Task: estimate the r2SCAN result for half-Heusler ScPdSb (biaxially strained by +0.5% in the (001) plane).
Answer: cell volume per atom 21.4 Å³ per atom

Experimentally, unstrained CdS (F-43m) has a volume of 24.81 Å³/atom (diffraction).
Task: estimate the Stillinger-Weber (force field) result for zinc-blende CdS in F-43m (+1.6% uniaxial strain parallel to [111]).
Answer: cell volume per atom 25.1 Å³ per atom